First-principles data

Q: What does rev-vdW-DF2 give for PbSnCl₄ (C2/m)?
A: The volume is 29.6 Å³ per atom.

Task: estimate the GGA-PBE result for Pt3Pd3GeSi2 (P-62m).
Answer: volume 15.1 Å³ per atom

Task: estimate the GGA-PBEsol result for HfGe₅N₈ (I4̄).
Answer: volume 11.9 Å³ per atom

Q: What does PET-OMAD-S (machine-learned potential) give for TiTaWMo (Cmm2) (biaxial ε∥ = -0.8%, (010) plane)?
A: The volume is 15.9 Å³ per atom.

Q: What does GGA-PBEsol give for TiTaC (R3m)?
A: The volume is 13.3 Å³ per atom.

Task: estimate the LAK result for Sb (Pm-3m).
Answer: volume 31.5 Å³ per atom
Experiment gives Sb (Pm-3m) a volume of 31.55 Å³/atom (diffraction).

Task: estimate the PBE+U result for Ba₃CrTaO₇ (I4mm).
Answer: volume 15.1 Å³ per atom

Task: estimate the rev-vdW-DF2 result for ZrPtSe₄ (P2/m) (external pressure of 0.5 GPa).
Answer: volume 22.7 Å³ per atom